Simulation summary

[hybrid DFT (HSE06)] half-Heusler ScPdSb, +1.5% biaxial strain in the (001) plane, other dimensions held: computed minimum direct band gap = 1.349 eV
[HSE12] InAl3BP5 (R3m), on the lattice of InAl3BAs5: computed minimum direct band gap = 1.178 eV
[DD-RSH-CAM] TlSbF6 (R-3): computed minimum direct band gap = 8.035 eV
[M08-HX] rock-salt YN (Fm-3m), +3.6% shear strain between [001] and [110]: computed minimum direct band gap = 3.846 eV; vs measured: unstrained YN (Fm-3m): smallest direct gap = 1.45 eV (powder, optical absorption edge)
[hybrid DFT (HSE06)] InGaSTe (Pm): computed minimum direct band gap = 1.847 eV
[HISS+SOC] BeCd2ZnTe4 (R3m): computed minimum direct band gap = 1.926 eV
[vdW-DF3-opt1] InGaAl2N4 (R-3m), +2% biaxial strain in the (0001) plane, other dimensions held: computed minimum direct band gap = 2.040 eV
[evGW@r2SCAN] Na4BaSb2 (R-3m): computed minimum direct band gap = 1.652 eV
[DFT-LDA] wurtzite ZnTe (P63mc), +1.2% biaxial strain in the (0001) plane: computed minimum direct band gap = 1.333 eV; vs measured: ZnTe (P63mc): band gap = 2.3 eV (nanostructure, micro-photoluminescence of single nanowires at room temperature)
[HISS+SOC] Pb2Ge2S3Se (R-3m), on the lattice of Pb2Sn2S3Se: computed minimum direct band gap = 0.774 eV
[hybrid DFT (HSE06)] MgO2 (Pa-3), +1.5% uniaxial strain along [001]: computed minimum direct band gap = 6.615 eV, elastic strain energy = 1.447 meV/atom, uniaxial stress σ (positive in tension) = 3.250 GPa; vs measured: MgO2 (Pa-3): optical gap = 4.41 eV (nanostructure, UV-Vis absorption)
[hybrid DFT (HSE06)] RbTlS (P3m1): computed minimum direct band gap = 2.231 eV
[DD-r2SCANH] ThSe2Cl2 (C2/m), +3% biaxial strain in the (001) plane: computed minimum direct band gap = 2.745 eV
[hybrid DFT (HSE06)] In2BAl2Sb5 (Imm2): computed minimum direct band gap = 0.591 eV
[DD-r2SCANH] SrMg2O3 (Immm), on the lattice of BaMg2O3: computed minimum direct band gap = 5.894 eV
[DFT (r2SCAN)] Rb2K3AuO2Te (Pmm2): computed minimum direct band gap = 1.585 eV